Simulation summary

We ran HLE16 on Ga substituting for Cd (next to 4 S) in ordered Cd$_{0.25}$Zn$_{0.75}$S$_{0.75}$Se$_{0.25}$ (P3m1) (1 out of 8) and found that its net spin magnetisation per cell is 0.984 μ_B and its maximum site-projected spin moment is 0.384 μ_B.
We ran r2SCAN meta-GGA on intermetallic Ca$_{4}$Mg (P$\bar{4}$2$_{1}$c) and found that its mean atomic volume is 40 A^3/atom.
When ordered Hf$_{0.75}$Zr$_{0.25}$S$_{1.75}$Se$_{0.25}$ (Pm) is calculated with r2SCAN+D3(BJ), the a is 6.326 Å, the b lattice parameter is 3.656 Å and the unit-cell edge length c is 11.85 Å.
We ran vdW-DF3-opt2 on ordered Rb$_{0.5}$Li$_{0.5}$Br (Immm) (remark: doubtful: it includes the strain energy of another functional's geometry) and found that its formation enthalpy is -1.9 eV per atom.
When the (110) surface of chalcopyrite-ordered In$_{0.5}$Ga$_{0.5}$As (12.5 Å slab) is calculated with DFT (PBEsol), the electron affinity is 4.1 eV.
When the neutral Lu vacancy in Sr$_{2}$LuNbO$_{6}$ (strontium lutetium niobium oxide) (P2$_{1}$/c) (simulation box of 40 atoms) is calculated with DD-RSH-CAM, the calculated E$_{LUMO}$ − E$_{HOMO}$ is 2.326 eV, the net spin magnetisation per cell is 3 μ_B and the maximum site-projected spin moment is 0.648 μ_B.
We ran PET-OMat-S (machine-learned potential) on Sc4BiTe3 (Pmm2) and found that its mean atomic volume is 27 A^3/atom.
We ran SevenNet-0 (machine-learned potential) on CuHg2GaTe3S (Cm) and found that its formation enthalpy is -0.2 eV per atom.
When Cs2RbNbOF5 (I4mm) is calculated with r2SCAN meta-GGA, the mean atomic volume is 21 A^3/atom.
We ran DFT (PBEsol) on the (001) surface of wolframite-type magnesium molybdate (9.8 Å slab) and found that its calculated energy band gap is 3.0 eV. As measured, bulk MgMoO4 (C2/m) has a band gap of 4.97 eV (single crystal, optical absorption edge).
When Cs substituting for Rb in rubidium triiodide (Pnma) (1 out of 8) is calculated with mBEEF (remark: doubtful: it includes the strain energy of another functional's geometry), the energy of substitution is -0.2 eV.
We ran HISS+SOC on the (100) surface of scandium tantalate (Pmn2$_{1}$) (5.9 Å slab) and found that its ionization energy is 8.6 eV.
We ran r2SCAN+D4 on the (010) surface of ordered In$_{0.2}$Al$_{0.8}$P$_{0.8}$As$_{0.2}$ (Imm2) (7.9 Å slab) and found that its surface formation energy is 1.0 J/m^2.
When Mo substituting for Ti (site 2 of 3) in intermetallic Ti$_{4}$Pt$_{3}$ (R$\bar{3}$) (1 out of 16) is calculated with HSE03, the density of states within about 0.4 eV of the Fermi energy is 0.673 states/eV per atom.
We ran HSEsol on intermetallic Mn$_{2}$Fe$_{3}$Pt$_{2}$Ni$_{3}$ (P4mm) (remark: not the ground state) and found that its calculated energy band gap is 0.0 eV.
When the neutral Ge vacancy (5-fold site) in La$_{3}$Pt$_{4}$Ge$_{4}$ (lanthanum platinum germanide) (Immm) (simulation box of 33 atoms) is calculated with HSE06 hybrid DFT, the density of states within about 0.4 eV of the Fermi energy is 0.490 states/eV per atom.